Simulation summary

| crystal | space group | case | theory | remark | result | observed |
|---|---|---|---|---|---|---|
| Sn4C9Si3 | P3m1 | biaxially strained by +0.8% in the (0001) plane | rVV10 | - | density of states within about 0.4 eV of the Fermi level 0.158 states/eV per atom; energy relative to the unstrained cell 1.736 meV/atom; mean in-plane stress, positive in tension 2.532 GPa | - |
| In5AlAs6 | Cm | uniaxial [100] strain of -3% | DFT (r2SCAN) | - | energy relative to the unstrained cell 7.159 meV/atom; uniaxial stress, positive in tension -2.785 GPa | - |
| InGaO3 | R32 | +1% biaxial (0001) strain at constant perpendicular cell length | DFT-PBEsol | - | energy relative to the unstrained cell 3.023 meV/atom; mean in-plane stress, positive in tension 4.677 GPa | - |
| CoFe | R-3m | - | DFT-PBEsol | - | volume 11 Å³ per atom | CoFe (Pm-3m): volume 11.66 Å³/atom (diffraction) |
| Sb4N3F3 | C2/m | under an applied pressure of 3 GPa | DFT-PBEsol | - | theoretical band gap 0.0 eV | - |
| InGaAl2O6 | R3 | - | PBE0@PBE | - | theoretical band gap 5.2 eV | - |
| AlBNSb | P3m1 | - | DFT (LDA) | - | volume 15 Å³ per atom | - |
| trigonal LiNbO3 | - | uniaxial [1-100] strain of -3% | MACE-MPA-0+D3(BJ) (machine-learned potential) | - | energy relative to the unstrained cell 4.964 meV/atom; uniaxial stress, positive in tension -5.026 GPa | - |
| VC | P6_3/mmc | initial structure: wurtzite | DFT (r2SCAN) | - | density of states at the Fermi level 0.639 states/eV per atom; mean Fermi velocity 3.897 10⁵ m/s | - |
| Cs3LuCl3Br3 | R3m | under an applied pressure of 1 GPa | HSE06@PBE | - | theoretical band gap 5.7 eV | - |
| GeSi5N8 | Pm | -2% biaxial strain in the (001) plane | HSE06@PBE | - | theoretical smallest direct gap 5.931 eV | - |
| TiMo2NbS8 | P3m1 | +1% biaxial strain in the (0001) plane | PBE+D3(BJ) | - | strain normal to the (0001) plane -0.332 % | - |
| TiTa8AlC6 | P-6m2 | uniaxial [11-20] strain of -3% | DFT-PBE | doubtful: the cells may differ in a second way, such as a distortion that only some of them made, so their differences needn't come from the stated change | mean distance to the nearest neighbour 2.271 Å; shortest distance from Ti to its first shell of neighbours 2.943 Å | - |
| stumpflite (PtSb) | - | - | WC | - | density of states within about 0.2 eV of the Fermi level 0.458 states/eV per atom; mean Fermi velocity 7.578 10⁵ m/s | - |
| CoAgCuPd | P3m1 | - | DFT-PBEsol | - | lattice constant a 4.814 Å; lattice constant c 8.849 Å; density 9.445 g/cm³; mean distance to the nearest neighbour 2.499 Å; shortest distance from Co to its first shell of neighbours 2.399 Å; longest distance from Co to its first shell of neighbours 2.704 Å | - |
| Ag2Cu3NiIn2 | R3m | under an applied pressure of 3 GPa | DFT (r2SCAN) | - | density of states within about 0.2 eV of the Fermi level 0.315 states/eV per atom | - |
| Zr6FeTe2 | P-62m | -1.5% biaxial strain in the (0001) plane | vdW-DF-C09 | - | theoretical band gap 0.0 eV | - |
| PtCu3As2 | P-4m2 | - | MACE-MPA-0 (machine-learned potential) | - | volume 15 Å³ per atom | - |
| Sc2InGaSe6 | R3 | - | MACE-MPA-0 (machine-learned potential) | - | elastic constant C44 15.72 GPa | - |
| BiIn2SbTe6 | - | two-dimensional (2D) nanosheet, +2% uniaxial strain along the shortest lattice vector, other dimensions fixed | HSEsol | doubtful: the step to a band edge, which was taken from another method's bands, may not hold here | ionization energy 5.6 eV | - |
| In3GaN4 | P3m1 | +2.4% biaxial strain in the (10-10) plane | DFT-PBE | - | energy relative to the unstrained cell 12.21 meV/atom; mean in-plane stress, positive in tension 5.377 GPa | - |
| InGaSTe2 | - | two-dimensional (2D) nanosheet, cell parameters taken from InSbSTe2 | DFT-PBEsol | doubtful | work function 5.3 eV | - |
| InGaNAs | P3m1 | - | DFT-PBEsol | - | lattice constant a 3.605 Å; lattice constant c 6.618 Å; density 6.096 g/cm³; mean distance to the nearest neighbour 2.237 Å; shortest distance from In to its first shell of neighbours 2.170 Å; longest distance from In to its first shell of neighbours 2.170 Å | - |
| ScHf2Nb | Pmm2 | -3% biaxial strain in the (001) plane | MS2 | - | density of states within about 0.2 eV of the Fermi level 0.972 states/eV per atom; mean Fermi velocity 2.809 10⁵ m/s; energy relative to the unstrained cell 23.60 meV/atom; mean in-plane stress, positive in tension -6.095 GPa | - |
| MnCoNi2 | Pmmm | - | PET-OMat-S (machine-learned potential) | - | formation energy 0.0 eV per atom | - |
| KLaCr2O6 | P4/mmm | under an applied pressure of 8 GPa | PET-OMat-S (machine-learned potential) | - | volume 11 Å³ per atom | - |
| tetragonal perovskite KNbO3 | - | uniaxial [100] strain of +2% | GW (G0W0@PBE) | - | theoretical band gap 2.6 eV | - |
| W2MoTaN4 | P3m1 | -2.4% uniaxial strain along [1-100] | SevenNet-l3i5 (machine-learned potential) | - | energy relative to the unstrained cell 5.651 meV/atom; uniaxial stress, positive in tension -7.257 GPa | - |
| Hg4PTe2Br | Pmm2 | - | DFT-PBE | - | density 6.937 g/cm³; mean distance to the nearest neighbour 2.656 Å; lattice constant a 4.560 Å; lattice constant b 9.508 Å; lattice constant c 6.450 Å; mean distance from the Hg site to its first shell of neighbours 2.682 Å | - |
| TaFe3 | Fm-3m | - | WC | - | magnetic moment 1.3 μB per atom | - |
| ordered AlP0.5As0.5 | R-3m | - | SevenNet-l3i5 (machine-learned potential) | without LO-TO splitting | highest zone-center phonon 293 cm⁻¹ | - |
| WVS2Se2 | P-6m2 | - | DFT-PBE | - | magnetic moment 0.1 μB per atom | - |